* SrAgSbSe3 (P2_1/m, no. 11): PBEsol mean atomic volume 25.6 Å³ per atom
* Ag2Ta2Se5S (Cm): r2SCAN mean atomic volume 21.0 Å³ per atom
* La3SiC2O9F3 (Amm2, no. 38): r2SCAN mean atomic volume 13.0 Å³ per atom
* MoAlCu4 (C2): HSE06 (remark: doubtful) mean atomic volume 13.2 Å³ per atom
* tetragonal CrB (I41/amd): PBEsol mean atomic volume 8.1 Å³ per atom; vs lab value: CrB (Cmcm): volume 8.50 Å³/atom (diffraction)
* Ca2Ti2SnO8 (C2/m): rigid-ion Morse (force field) mean atomic volume 13.1 Å³ per atom
* CuAuInAlTe4 (I-4, no. 82): r²SCAN+SOC mean atomic volume 30.1 Å³ per atom
* LaZrCu (Cmcm, no. 63): r2SCAN mean atomic volume 23.6 Å³ per atom
* InGa2TeSSe (Cm): PET-OMat-S+D3(BJ) (machine-learned potential) mean atomic volume 27.2 Å³ per atom
* LuCl2Br (C2/m, no. 12): PET-MAD-S 1.6+D3(BJ) (machine-learned potential) mean atomic volume 29.9 Å³ per atom
* TaMo2W6 (Imm2, no. 44): SevenNet-0 (machine-learned potential) mean atomic volume 16.3 Å³ per atom
* MgZn4Se4Te (Cm, no. 8): PET-OMAD-S (machine-learned potential) mean atomic volume 24.2 Å³ per atom